Computed values

Formula, Symmetry, Case, Functional, Remark, Result, experiment
orthorhombic Y₄S₃O₄, #38, -, r2SCAN, -, static dielectric constant κ 16.8, -
tetragonal NaCa₂AlS₄, #121, -, HSE06, doubtful: it relaxed to a cell whose proportions differ from the given one's by over 8%, "calculated direct gap E_g,dir 4.527 eV; direction-averaged hole mass m_h (harmonic mean) 2.692 m_e; VRH shear modulus G 7.61 GPa; isotropic Young's modulus in the Voigt–Reuss–Hill (VRH) scheme 20.93 GPa; elastic stiffness constant C11 68.66 GPa; elastic stiffness constant C12 29.94 GPa", -
monoclinic Co₃IrGe₄, #6, -, PBEsol, -, atomic volume 13.3 Å³ per atom, -
Li4SrSb2, R-3m, -, PET-OMAD-S (machine-learned potential), -, bulk modulus B_0 30 GPa, -
rhombohedral CdBe₆S₇, #160, -, PBEsol, without LO-TO splitting, highest optical phonon frequency at Γ 657 cm^-1, -
tetragonal Sr₂TeH₂, #139, -, HSE06, -, "calculated direct gap E_g,dir 2.672 eV", -
rhombohedral Mn₃Ag₃O₄, #166, -, r2SCAN, not the ground state; without LO-TO splitting, highest optical phonon frequency at Γ 601 cm^-1, -
SnZrI6, R-3, -, HSEsol, -, "calculated direct gap E_g,dir 1.844 eV", -
tetragonal ordered In₀.₂Ga₀.₈As, #119, -, PBEsol, -, VRH shear modulus G 38.47 GPa; isotropic Young's modulus in the Voigt–Reuss–Hill (VRH) scheme 96.58 GPa; elastic stiffness constant C11 124.0 GPa; elastic stiffness constant C12 24.46 GPa; elastic stiffness constant C13 48.16 GPa; elastic stiffness constant C33 102.5 GPa, -
tetragonal AgLiHgSiSe₄, #82, -, SevenNet-l3i5 (machine-learned potential), without LO-TO splitting, highest optical phonon frequency at Γ 397 cm^-1, -
triclinic MnPbF₆, #2, at the lattice parameters of MnSnF₆, r2SCAN, -, maximum phonon frequency at Γ (simulation cell) 611.1 cm^-1; maximum local spin moment 2.572 Bohr magnetons, -
chalcopyrite copper aluminum diselenide, #122, -, HSE06+D3(BJ), -, "calculated direct gap E_g,dir 2.361 eV", band gap = 2.65 eV
orthorhombic PbZnS₂, #31, -, r2SCAN+SOC, -, enthalpy of formation -0.72 eV atom⁻¹, -
tetragonal Sn₄Pb, #87, -, SOGGA, -, calculated E_gap 0.00 eV, -
RhPtZnSn, Pmmm, -, PBEsol, -, lowest Γ-point phonon frequency excluding acoustic modes (imaginary reported as negative) 67.46 cm^-1, -
tetragonal Zr₂Ni₂AlSb, #122, -, HSE06, -, crystallographic density D_x 6.887 g/cm3; average nearest-neighbor distance 2.564 Å; cell length a 6.002 Å; cell length c 12.01 Å; average nearest-neighbor distance around Al (CN = 10) 2.822 Å, -